[PET-OMAD-S (machine-learned potential)] L-SbOF [Pnma]: cell volume per atom = 17.5 Å³/atom [lab value: volume = 16.62 Å³/atom (diffraction)]
[r²SCAN] CrGeSTe [#166] (remark: doubtful: it relaxed to a cell whose proportions differ from the given one's by over 8%; without LO-TO splitting): maximum zone-center phonon frequency (no LO-TO splitting) = 262 cm^-1
[GGA-PBEsol] Al3GaPAs3 [#160]: ρ_calc = 3.797 g/cm³, average nearest-neighbor distance ⟨dNN⟩ = 2.420 Å, unit-cell edge length a = 3.975 Å, c-axis lattice parameter = 38.97 Å, average distance from the Al site to its 4 nearest neighbors = 2.439 Å
[HSE] InNi2Si2 (indium nickel silicide) [#139], fixed MgNi2Si2 cell: D(E) averaged from about 0.2 eV below to about 0.2 eV above EF = 0.421 states/eV per atom